Calculated properties

Task: estimate the r2SCAN+rVV10 result for K2LiAuO2 (No. 123).
Answer: volume 19.1 Å³/atom

Task: estimate the PBE result for K3NbSe4 (No. 36).
Answer: density 3.20 g/cm³, energy above competing phases 17 meV/atom and cohesive energy 3.63 eV/atom

Task: estimate the LDA result for Hf2W2SiH5 (P4/nmm) (compare: mixture).
Answer: volume in LDA 9.51 Å³ per atom and formation energy in LDA -0.468 eV per atom

Task: estimate the r2SCAN result for chalcopyrite-type LiPN2.
Answer: density 2.95 g/cm³, energy above competing phases -212 meV/atom and cohesive energy 4.60 eV/atom

Q: What does HSE06 give for Li2CO3 (Cmc21)?
A: The calculated least direct gap is 7.44 eV.
Experimentally, Li2CO3 (C2/c) has an optical gap of 7.5 eV (roughly, between 7.1 and 7.6 eV by the onset's assumed shape, at 295 K, by reflection electron energy loss spectroscopy).

Q: What does r2SCAN give for LiRhSi (P63/mmc)?
A: The volume is 12.8 Å³/atom.

Q: What does r2SCANh give for chalcopyrite ZnSiAs2 (No. 122)?
A: The calculated band gap is 1.87 eV.
In the lab, it shows a band gap of 1.75 eV.

Task: estimate the r2SCAN result for Cs2AgLuCl6 (Fm-3m).
Answer: energy of formation -2.15 eV/atom

Q: What does r2SCAN give for ScTi3O6 (No. 146) (remark: the magnetic order is undecided)?
A: The net moment is 0.30 μB/atom.

Task: estimate the r2SCAN+rVV10 result for Ra2MnO4 (No. 42).
Answer: energy of formation -2.59 eV/atom

Q: What does PBEsol give for NiTiS2 (No. 156)?
A: The density is 4.72 g/cm³ and the states at Fermi level is 0.09 per eV per atom.

Q: What does PBE give for Li2B2Se5 (No. 63)?
A: The volume is 24.3 Å³/atom.
Experiment gives Li2B2Se5 (C2/c) a volume of 18.25 Å³/atom (diffraction).

Q: What does r2SCAN give for La4C (No. 156)?
A: The density is 5.94 g/cm³, the cohesive energy is 4.77 eV/atom and the states at Fermi level is 1.05 per eV per atom.

Task: estimate the HSE06 result for Cs2MgBr4 (No. 11).
Answer: calculated least direct gap 5.41 eV

Q: What does r2SCAN+rVV10 give for Ge3As4Te2 (No. 164)?
A: The density is 5.57 g/cm³, the energy above competing phases is 126 meV/atom, the cohesive energy is 3.19 eV/atom and the states at Fermi level is 0.19 per eV per atom.

Task: estimate the HSE06 result for Na2Nb4O11 (No. 167).
Answer: volume 11.9 Å³/atom
Experimentally, Na2Nb4O11 (C2/c) has a volume of 12.01 Å³/atom (diffraction).

Q: What does PBE give for Li10Mn2O7 (No. 5)?
A: The energy of formation is -1.71 eV/atom.

Task: estimate the PBEsol+U+V (U and V by linear response) result for α-CrO(OH) (No. 160).
Answer: largest moment of an atom by PBEsol+U+V 2.47 μB

Q: What does HSE06 give for B2SeS (No. 10)?
A: The calculated least direct gap is 2.98 eV.

Q: What does r2SCAN give for Li3MoO4(O2) (No. 36)?
A: The calculated band gap is 1.20 eV.

Q: What does r2SCANh give for Tb3ONSe2 (No. 12)?
A: The energy of formation is -2.62 eV/atom.

Task: estimate the r2SCAN result for Ti2VMoC4 (No. 139).
Answer: bulk modulus 302 GPa

Task: estimate the r2SCAN+rVV10 result for La8Ru4I3 (No. 166).
Answer: net moment 0.00 μB/atom

Q: What does r2SCAN give for ReSbO6 (No. 148)?
A: The calculated least direct gap is 2.55 eV.

Q: What does rev-vdW-DF2 give for defect chalcopyrite CdGa2Te4 (I-4)?
A: The density is 5.58 g/cm³ and the energy above competing phases is -17 meV/atom.
Experimentally, CdGa2Te4 (I-4) has a density of 5.63 g/cm³ (defect chalcopyrite, 298 K).

Q: What does PBEsol against the same structure give for LiFeSi2O6 (No. 4) (compare: structure)?
A: The energy in PBEsol above the lower structure in its try's report is 70 meV per atom.

Q: What does PBE+U+D3 give for NiVCl6 (No. 146)?
A: The static permittivity is 7.7.

Task: estimate the HSE06 result for CsCl-type CsBr.
Answer: calculated band gap 5.78 eV
In the lab, it shows a band gap of 7.3 eV.

Q: What does r2SCAN+U give for Fe7O9F3 (No. 146)?
A: The energy of formation is -1.84 eV/atom.

Task: estimate the r2SCAN result for Li2BaEuSb2 (No. 164).
Answer: shear modulus 26.7 GPa and Young's modulus 64 GPa

Task: estimate the HSE06 result for CsB2O3F (No. 143).
Answer: volume 14.4 Å³/atom

Q: What does r2SCAN+rVV10 give for BiGeTaO6 (Pc)?
A: The energy of formation is -2.19 eV/atom.